{"formula": "perovskite cadmium metastannate", "xc": "HSE", "calculated smallest valence-to-conduction band gap at the same k-point [eV]": 2.497, "experiment": "optical gap 3.0 eV (at an unstated temperature)"}
{"formula": "HfSiO4", "sg": "P2", "case": "+3% shear strain between [001] and [010]", "xc": "HSE06@PBE", "calculated smallest valence-to-conduction band gap at the same k-point [eV]": 6.478}
{"formula": "Pb2ScTaS6", "sg": "C2/m, #12", "xc": "PBE0", "calculated smallest valence-to-conduction band gap at the same k-point [eV]": 2.154}
{"formula": "cubic strontium titanate", "case": "+1% uniaxial deformation along [001]", "xc": "GW (G₀W₀@PBEsol)", "calculated smallest valence-to-conduction band gap at the same k-point [eV]": 3.613, "experiment": "unstrained SrTiO3 (cubic perovskite, Pm-3m): smallest direct gap 3.75 eV"}
{"formula": "LiNbO3-type lithium tantalate", "xc": "HSE", "calculated smallest valence-to-conduction band gap at the same k-point [eV]": 5.372, "experiment": "smallest direct gap 4.9 eV (298 K)"}
{"formula": "Ge9Si7", "sg": "Pm, #6", "xc": "HSE06@PBE", "calculated smallest valence-to-conduction band gap at the same k-point [eV]": 0.850}
{"formula": "SnPtS4", "sg": "P2/m, #10", "case": "(001) biaxial strain, ε = +1%", "xc": "GW (G₀W₀@PBE)", "calculated smallest valence-to-conduction band gap at the same k-point [eV]": 1.884}
{"formula": "In3GaAl2N6", "sg": "Cm", "case": "+2.4% biaxial strain in the (001) plane, other dimensions held", "xc": "HSE06@PBE", "calculated smallest valence-to-conduction band gap at the same k-point [eV]": 1.776}
{"formula": "Ge4SSe3", "sg": "Pmm2, #25", "case": "pressurized to 3 GPa", "xc": "B3PW91", "calculated smallest valence-to-conduction band gap at the same k-point [eV]": 1.514}
{"formula": "Cs2ClBr", "sg": "P4/mmm, #123", "case": "(001) biaxial strain, ε = +3%", "xc": "GGA-PBEsol", "calculated smallest valence-to-conduction band gap at the same k-point [eV]": 4.386}
{"formula": "zinc-blende CdTe", "sg": "F-43m", "case": "on the lattice of HgTe", "xc": "GGA-PBE", "calculated smallest valence-to-conduction band gap at the same k-point [eV]": 0.545, "experiment": "unstrained CdTe (zinc blende, F-43m): band gap 1.5 eV"}
{"formula": "YInN2", "sg": "R-3m, #166", "case": "pressurized to 3 GPa", "xc": "GW (G₀W₀@PBE)", "calculated smallest valence-to-conduction band gap at the same k-point [eV]": 2.752}
{"formula": "M'-yttrium tantalate", "sg": "P2/c, #13", "case": "pressurized to 7.5 GPa", "xc": "GGA-PBE", "calculated smallest valence-to-conduction band gap at the same k-point [eV]": 4.417, "experiment": "YTaO4 (C2/c) at ambient pressure: optical gap 5.0 eV (single crystal, absorption edge from Tauc plots of polarized transmittance)"}
{"formula": "HfTiO4 (hafnium titanate)", "sg": "C2/m, #12", "case": "+3% uniaxial deformation along [010]", "xc": "GGA-PBE", "calculated smallest valence-to-conduction band gap at the same k-point [eV]": 2.967}
{"formula": "AlBNAs", "sg": "P3m1, #156", "xc": "GW (G₀W₀@PBE)", "calculated smallest valence-to-conduction band gap at the same k-point [eV]": 1.278}
{"formula": "tetragonal hafnium oxide", "xc": "GW (G₀W₀@LDA)", "calculated smallest valence-to-conduction band gap at the same k-point [eV]": 6.596, "experiment": "HfO2 (monoclinic, P21/c): smallest direct gap 5.61 eV (powder, 300 K, diffuse reflectance)"}
{"formula": "ZnAl2S4", "case": "sheet", "xc": "HSE06@PBE", "calculated smallest valence-to-conduction band gap at the same k-point [eV]": 2.846}
{"formula": "ZrSnO4", "sg": "Cmmm, #65", "xc": "GW (G₀W₀@PBE)", "calculated smallest valence-to-conduction band gap at the same k-point [eV]": 3.681}
{"formula": "MgCd2S3", "sg": "P3m1, #156", "xc": "HSE06@PBE", "calculated smallest valence-to-conduction band gap at the same k-point [eV]": 2.539}
{"formula": "CuLaC2O6", "sg": "R-3, #148", "xc": "PBE+D3(BJ)", "calculated smallest valence-to-conduction band gap at the same k-point [eV]": 1.183}
{"formula": "ZrTi3O8", "sg": "Cm, #8", "case": "pressurized to 20 GPa", "xc": "HSE", "calculated smallest valence-to-conduction band gap at the same k-point [eV]": 4.088}
{"formula": "GaAl3N4", "sg": "Cm", "xc": "LDA", "calculated smallest valence-to-conduction band gap at the same k-point [eV]": 3.597, "experiment": "GaAl3N4 (alloy, P63mc): band gap 5.2 eV (film, doped, 295 K, photoluminescence)"}
{"formula": "Al4P2AsSb", "sg": "P-42m, #111", "case": "-3.6% uniaxial deformation along [110]", "xc": "B3PW91", "calculated smallest valence-to-conduction band gap at the same k-point [eV]": 1.366}
{"formula": "MgSiAs2O8", "sg": "Amm2, #38", "case": "-2% uniaxial deformation along [010]", "xc": "r²SCAN", "calculated smallest valence-to-conduction band gap at the same k-point [eV]": 3.127}
{"formula": "Al3InN4", "sg": "P-43m, #215", "xc": "revPBE", "calculated smallest valence-to-conduction band gap at the same k-point [eV]": 2.436}
{"formula": "Na4AgCl5", "sg": "Immm", "xc": "HSE06@PBE", "calculated smallest valence-to-conduction band gap at the same k-point [eV]": 4.561}
{"formula": "LaYTa2O8", "sg": "P2, #3", "case": "+1% uniaxial deformation along [010]", "xc": "HSE06@PBE", "calculated smallest valence-to-conduction band gap at the same k-point [eV]": 6.084}
{"formula": "B1 indium nitride", "case": "pressurized to 10 GPa", "xc": "GGA-PBEsol", "calculated smallest valence-to-conduction band gap at the same k-point [eV]": 1.091, "experiment": "InN (P63mc) at ambient pressure: band gap 0.7 eV (photoluminescence)"}
{"formula": "SnGeSi14", "sg": "P-42m", "case": "+4.5% uniaxial strain along [001], other dimensions held", "xc": "HSE06@PBE", "calculated smallest valence-to-conduction band gap at the same k-point [eV]": 0.787}
{"formula": "In2GeSiO7", "sg": "Cm, #8", "case": "ε_biax = +2% in the (001) plane, all other strains zero", "xc": "GGA-PBEsol", "calculated smallest valence-to-conduction band gap at the same k-point [eV]": 2.174}
{"formula": "LiAsP3O10H", "sg": "C2", "xc": "HSEsol", "calculated smallest valence-to-conduction band gap at the same k-point [eV]": 5.899}
{"formula": "Mg4As2Te", "sg": "P-6m2, #187", "case": "keeping the Mg4As2Se lattice", "xc": "r²SCAN", "calculated smallest valence-to-conduction band gap at the same k-point [eV]": 1.594}